Crystal  Space group  Case  experiment  Method  Remark  Result
HfSe₆SnTa  R3  -  -  r2SCAN+D3(BJ)  -  mean atomic volume 25.3 A^3/atom
GaB4As5  Imm2  (100) surface, 5.2 Å film  -  LAK  -  valence band maximum below the vacuum level 5.52 eV
BaCdOS  -  (112̄0)-oriented film, ~8 Å thick, indexed on the ordered crystal's axes, outermost Ba replaced by Pb  -  r2SCAN meta-GGA  -  theoretical E_g 2.91 eV
NbO₆Ra₂V  Fm3̄m  v_Ra× center, 30-atom supercell  -  r2SCAN meta-GGA  not the ground state  near-Fermi-level density of states (DOS, window half-width ≈ 0.4 eV) 0.167 states/eV per atom; spin polarization around the Fermi energy 99.94 %; total magnetic moment per cell 4 Bohr magnetons; maximum site-projected spin moment 1.283 Bohr magnetons
GeSc2Te4  I-4m2  (100) surface, 8.7 Å film  -  HSEsol  -  theoretical E_g 1.13 eV
LiNbO2  P63/mmc  Cd substituting for Nb, 1 in 8  -  HSE06 hybrid DFT  -  theoretical ε(lowest unoccupied) − ε(highest occupied) 0.203 eV; maximum site-projected spin moment 0.432 Bohr magnetons
O₅PRh  C2/c  V_O× center (site 1 of 3), relative to the pure elements, supercell of 28 atoms  -  r2SCAN meta-GGA  -  energy of formation 0.74 eV
Ag₄Pd₅Pt  P4/mmm  Au_Pd center (site 1 of 3), 1 out of 20  -  DFT (PBEsol)  -  near-Fermi-level density of states (DOS, window half-width ≈ 0.4 eV) 0.820 states/eV per atom
silver tetraiodomercurate(II)  P4̄2m  Cd_Hg center, 16.7% Cd-doped  Ag2HgI4 (I-4): band gap 2.45 eV (nanostructure, diffuse reflectance)  r2SCAN meta-GGA  -  theoretical widest gap in the density of states around E_F 1.517 eV; theoretical ε(lowest unoccupied) − ε(highest occupied) 1.517 eV
GaIn₄N₆Sc  P3  Ga_In× center (site 1 of 2), relative to the pure elements, supercell of 36 atoms  -  GAM  doubtful: it includes the strain energy of another functional's geometry  energy of formation -1.45 eV
monoclinic fergusonite lutetium niobate  -  -  -  HSE06 hybrid DFT  -  theoretical E_g 5.14 eV
MgAg2SiTe4  I-42m  -  -  r2SCAN+D4  -  harmonic average of the effective mass of holes over crystal directions 0.281 m0